Computed values

When YIr2 (Fd-3m) is measured, the formation enthalpy is -178.2 kJ/mol (powder, direct synthesis calorimetry at 1473 K).
Task: estimate the RPBE result for C15 YIr2.
Answer: formation enthalpy -0.80 eV atom⁻¹

Q: What does BLYP give for δ-NaAsSe2?
A: The formation enthalpy is -0.59 eV atom⁻¹.